DFT results

Mo$_6$InSe$_8$ Chevrel phase, +2% biaxial strain parallel to (0001) by DFT (PBE) -> DOS near E$_F$ (about ±0.4 eV) 0.566 states/eV per atom
Ba$_2$ZrPbO$_6$ in P4/mmm, #123 by DFT (PBEsol) -> isotropic shear modulus μ (Hill approximation) 81.85 GPa, VRH-averaged elastic modulus E 205.8 GPa, elastic tensor component C$_{11}$ 275.9 GPa, elastic tensor component C$_{12}$ 74.26 GPa, elastic tensor component C$_{13}$ 75.12 GPa
Pd in Fm-3m by DFT (PBE) -> DOS near E$_F$ (about ±0.2 eV) 2.238 states/eV per atom, ⟨v$_F$⟩ 2.803 10⁵ m/s, isotropic shear modulus μ (Hill approximation) 43.34 GPa, VRH-averaged elastic modulus E 119.9 GPa [experimental value: shear modulus = 44.1 GPa (polycrystal, 293 K), Young's modulus = 117 GPa (cold worked)]
Si$_2$CGe in I$\bar{4}$2d, #122 by DFT (PBEsol) -> mean atomic volume 14.8 Å³/atom
HfSiO$_4$ in Cmmm, #65 by SCAN -> mean atomic volume 10.0 Å³/atom [experimental value: HfSiO4 (I41/amd): volume = 10.73 Å³/atom (diffraction)]
Hf4GaAlC2 in P-6m2 by DFT (PBEsol) -> DOS near E$_F$ (about ±0.2 eV) 0.296 states/eV per atom
AuAlI$_4$ in C2/m, #12, at p = 3 GPa by PBE+D3(BJ) -> mean atomic volume 29.5 Å³/atom
InGa$_2$N$_3$ in P3m1, #156, +3% biaxial strain parallel to (0001) by DFT (PBEsol) -> directional harmonic mean hole mass ⟨1/m$_h$*⟩⁻¹ 0.277 m0, energy relative to the unstrained structure 21.80 meV atom⁻¹, ⟨σ$_∥$⟩ (tension positive) 8.861 GPa
ordered CdSe$_{0.5}$Te$_{0.5}$ in R3m, #160, +1% biaxial strain parallel to (0001) by PET-MAD-S 1.6+D3(BJ) (machine-learned potential) (remark: without LO-TO splitting) -> maximum zone-center phonon frequency (no LO-TO splitting) 172 cm^-1
Y6InAlN8 in C2/m by PET-OMAD-S (machine-learned potential) -> softest optical mode frequency at q = 0 (negative if unstable) -67.27 cm^-1
Ir$_2$CoNiSi$_4$ in Pm, #6, strained +5.4% in shear between [001] and [010] by DFT (r2SCAN) (remark: doubtful) -> DOS near E$_F$ (about ±0.2 eV) 0.222 states/eV per atom
NaTa$_3$O$_8$ in Pmmn, #59, uniaxial ε_[010] = +2.4%, ε$_⊥$ = 0 by SevenNet-0+D3(BJ) (machine-learned potential) -> energy relative to the unstrained structure 3.364 meV atom⁻¹, axial stress under uniaxial loading (tensile positive) 3.085 GPa
MgO in P6$_3$mc, #186 by DFT (LDA) -> mean atomic volume 11.7 Å³/atom [experimental value: MgO (Fm-3m): volume = 9.34 Å³/atom (diffraction)]
ordered Si$_{1.5}$Ge$_{0.5}$C in P3m1, #156, at p = 4.5 GPa by rev-vdW-DF2 -> (V − V$_0$)/V$_0$ -4.827 %
Sc$_6$InSnC$_2$ in Fm$\bar{3}$m, #225, ε_[110] = -1%, uniaxial by DFT (PBE) -> DOS near E$_F$ (about ±0.2 eV) 0.355 states/eV per atom, energy relative to the unstrained structure 1.217 meV atom⁻¹, axial stress under uniaxial loading (tensile positive) -1.983 GPa
Zr$_3$Mo$_2$VN$_6$ in P3m1, #156 by SevenNet-l3i5 (machine-learned potential) -> elastic tensor component C$_{44}$ 78.31 GPa
KNa$_2$BN$_2$ in I4/mmm, #139 by DFT (LDA) -> elastic tensor component C$_{11}$ 92.08 GPa, elastic tensor component C$_{12}$ 23.37 GPa, elastic tensor component C$_{13}$ 40.52 GPa, elastic tensor component C$_{33}$ 92.11 GPa, elastic tensor component C$_{44}$ -3.80 GPa
ordered AlP$_{0.5}$As$_{0.5}$ in R3m, #160 by DFT (r2SCAN) -> calculated direct band gap 2.637 eV
HfVS4 in R-3m by DFT (PBEsol) -> mean atomic volume 17.5 Å³/atom
PdNi3F8 in R-3 by PBE+U -> mean atomic volume 11.1 Å³/atom
MgZn$_2$S$_2$Se in P3m1, #156 by revPBE -> directional harmonic mean hole mass ⟨1/m$_h$*⟩⁻¹ 0.387 m0, isotropic shear modulus μ (Hill approximation) 25.24 GPa, VRH-averaged elastic modulus E 65.81 GPa, elastic tensor component C$_{11}$ 96.63 GPa, elastic tensor component C$_{12}$ 38.85 GPa
Ge3Si3N8 in Pm, -1% biaxial strain in the (010) plane by DFT (PBEsol) -> calculated direct band gap 3.521 eV
RuNiGe$_4$ in R$\bar{3}$m, #166 by DFT (PBEsol) -> DOS near E$_F$ (about ±0.2 eV) 0.482 states/eV per atom
beta-InSe, -4.5% biaxial strain parallel to (0001) by DFT (LDA) -> calculated direct band gap 1.095 eV [experimental value: unstrained InSe (P63/mmc): band gap = 1.28 eV]
Ti$_2$NbVSi$_4$ in Pmmm, #47, ε$_{biax}$ = +3% in the (001) plane, all other strains zero by DFT (r2SCAN) -> DOS near E$_F$ (about ±0.2 eV) 0.561 states/eV per atom
Bi2Te2Se, sheet, +1% biaxial strain in its plane by DFT (PBEsol) -> IP 5.53 eV
Pb3Cd2Se5 in C2/m, +2% biaxial strain in the (001) plane by DFT (r2SCAN) -> energy relative to the unstrained structure 6.432 meV atom⁻¹, ⟨σ$_∥$⟩ (tension positive) 1.965 GPa
ZrNbN$_2$ in I4$_1$/amd, #141 by PET-MAD-S 1.6 (machine-learned potential) (remark: without LO-TO splitting) -> maximum zone-center phonon frequency (no LO-TO splitting) 487 cm^-1
B$_3$NP$_2$ in P3m1, #156 by GFN1-xTB (tight binding) -> mean atomic volume 10.0 Å³/atom
CaFe$_2$S$_4$ in I4$_1$/amd, #141, at p = 9 GPa by revPBE -> magnetic moment 0.00 μB per atom
ScBiSb$_2$Se$_2$Te$_4$, atomically thin sheet by hybrid DFT (HSE06) -> calculated direct band gap 1.661 eV
PbH$_2$GeO$_4$ in I$\bar{4}$2d, #122, at p = 6 GPa by DFT (PBEsol) -> calculated direct band gap 4.029 eV